HISS+SOC predicts that a (100)-oriented surface of BeTl2SiTe4 (space group I-42m, #121) (thickness t = 4.2 Å) (remark: doubtful: it includes the strain energy of another functional's geometry) has a surface energy of 0.21 J m⁻².
DFT (LDA) gives a (11-20)-oriented surface of NiCu4Al2 (space group R3m, #160) (thickness t = 4.0 Å) an E_vac − E_F of 4.42 eV.
DFT-PBEsol predicts that Mn substituting for Ni in ZrNiCuZn (space group F-43m) (1 in 8) has a density of states within about 0.4 eV of the Fermi energy of 0.746 states/eV per atom, a degree of spin polarisation around E_F of -6.38 %, a total spin moment per cell of 2.082 μ_B and a largest atomic spin magnetic moment of 2.312 μ_B.
vdW-DF2 gives SrMgAlSi3 (space group P3m1, #156) a ΔE_f of -0.03 eV atom⁻¹.
HSE12 predicts that a (101)-oriented surface of Ta4WMn5 (space group P4/mmm, #123) (thickness t = 11.8 Å) has an E_vac − E_F of 3.97 eV.
r²SCAN+rVV10 gives a (010)-oriented surface of VW2GeSi5 (space group Fmm2, #42) (thickness t = 6.8 Å) a density of states within about 0.2 eV of the Fermi energy of 0.611 states/eV per atom.
DFT-PBEsol gives a neutral Te vacancy (site 2 of 4) in MgCd2SeTe2 (space group Cm) (36-atom cell) a computed widest DOS gap near the Fermi level E_F of 1.311 eV and a computed E_LUMO − E_HOMO of 1.311 eV.
rev-vdW-DF2 gives ZrTiSe4 (space group P2/m, #10) a V/N of 23.3 Å3/atom. Experiment gives it a volume of 23.13 Å³/atom (diffraction).
DFT-PBEsol predicts that Ag3ZnIn8 (space group Pm-3m, #221) (remark: without LO-TO splitting) has a highest optical phonon frequency at Γ of 158 cm^-1.
HSE12+SOC gives a (100)-oriented surface of ScZr2In3 (space group Cmmm, #65) (thickness t = 6.6 Å) a computed energy band gap of 0.00 eV.
PBEsol+DMFT predicts that CsVSSe2 (space group P-1, #2) has a largest persistent d-electron local moment in the paramagnet of 0.738 μ_B, a largest unscreened (instantaneous) d-shell local moment of 1.882 μ_B and a quasiparticle mass enhancement of 2.024.
DD-r²SCANH gives an arsenic substitutional on sulfur in GaSF (space group Pnnm, #58) (on 1 of 8 sublattice sites) a computed widest DOS gap near the Fermi level E_F of 2.963 eV, a computed E_LUMO − E_HOMO of 2.963 eV, a total spin moment per cell of 1 μ_B and a largest atomic spin magnetic moment of 0.426 μ_B.
DFT (LDA) predicts that a (100)-oriented surface of LaSnSe (space group I4/mmm, #139) (thickness t = 8.4 Å) has an E_vac − E_F of 4.54 eV.
DFT-r2SCAN gives Nb4PdPt5 (space group Cmmm, #65) a V/N of 16.0 Å3/atom.
r²SCAN+D3(BJ)+SOC predicts that a (111)-oriented surface of Ti6CSb2 (space group Fm-3m, #225) (thickness t = 9.6 Å) (remark: doubtful: it includes the strain energy of another functional's geometry) has a surface energy of 1.84 J m⁻².
DFT-r2SCAN gives a zirconium substitutional on hafnium in Hf2NbMo3 (space group R-3m, #166) (on 1 of 8 sublattice sites) a substitution energy of 0.08 eV.
DFT-r2SCAN predicts that CrNbCN (space group R3m) has a density of states within about 0.4 eV of the Fermi energy of 0.206 states/eV per atom, a degree of spin polarisation around E_F of -61.94 % and a largest atomic spin magnetic moment of 2.251 μ_B.
DFT-r2SCAN predicts that a (100)-oriented surface of CrSnO4 (space group I-4m2, #119) (thickness t = 7.6 Å) has a magnetization M of 0.33 Bohr magnetons per atom.
DFT-r2SCAN gives Al2PAs (space group P-4m2, #115) a cell parameter a of 3.942 Å and a c-axis length of 11.14 Å.
TM predicts that a neutral hafnium-on-nickel antisite defect in HfZrNi4 (space group F-43m, #216) (24-atom supercell) has a density of states within about 0.4 eV of the Fermi energy of 0.886 states/eV per atom.
HSE06+D3(BJ) gives HfPt4S4Se6 (space group Cm, #8) a computed widest DOS gap near the Fermi level E_F of 0.735 eV and a computed E_LUMO − E_HOMO of 0.735 eV.
DFT-PBEsol predicts that a neutral gallium-on-rhodium antisite defect in YRhGa (space group Pnma, #62) (24-atom supercell) has a density of states within about 0.4 eV of the Fermi energy of 0.536 states/eV per atom.
WC gives Cu4ICl3 (space group P-43m) (remark: doubtful: it includes the strain energy of another functional's geometry) an enthalpy of mixing ΔH_mix from the F-43m end members CuI and CuCl of 17.77 meV atom⁻¹.
SevenNet-l3i5 (machine-learned potential) predicts that the (110) surface of CoPS (space group P21/c) (11.3 Å film) has a surface energy of 1.19 J m⁻².